| compound | symmetry | system | theory | calculated VBM–CBM gap [eV] | observed |
|---|---|---|---|---|---|
| Bi1 Hf2 Pb2 Sr2 | No. 9 | - | PBE | 0.00 | - |
| B1 N1 | No. 42 | two-dimensional crystal, 5 ML | PBE0@PBE | 5.66 | B1 N1 (hexagonal, trilayer, P63/mmc): band gap = 6.2 eV (few layers, doped, 3 layers, 4.7 K, scanning tunnelling spectroscopy) |
| Cd2 Hg1 Mg2 Se4 Te1 | No. 5 | - | optB88-vdW | 1.05 | - |
| (110)-oriented Ru1 Ti1 surface | No. 221 | 12.8 Å thick layer | PBEsol | 0.00 | bulk Ru1 Ti1 (B2, Pm-3m): band gap = 0 eV (a metal, no gap) |
| Cl3 Cs1 Mg1 | - | (11-20)-oriented slab, thickness ≈ 7 Å, indices referred to the ordered cell, H substituted for the outermost Cl | PBE0@PBE | 5.89 | - |
| Ga1 In1 S1 Se1 | No. 186 | two-dimensional crystal, 2 ML | r2SCAN | 1.70 | - |
| Al1 Ga2 In2 P5 | No. 160 | - | r2SCAN | 1.18 | - |
| (010)-oriented Mo3 Ta1 W2 surface | No. 35 | 6.7 Å thick layer | PBEsol | 0.00 | - |
| Co1 Mn1 P1 | No. 62 | - | PBEsol | 0.00 | - |
| (100)-oriented rutile GeO2 surface | - | 4.5 Å thick layer | WC | 2.43 | bulk GeO2 (rutile, P42/mnm): band gap = 4.68 eV |
| (110)-oriented S2 Ti1 surface | No. 122 | 7.6 Å thick layer | HSE03 | 1.73 | bulk S2 Ti1 (1T, P-3m1): band gap = 0.17 eV |
| antifluorite Na2S | Fm-3m | (111) surface, 15.1 Å film | PBE+D3 | 2.60 | - |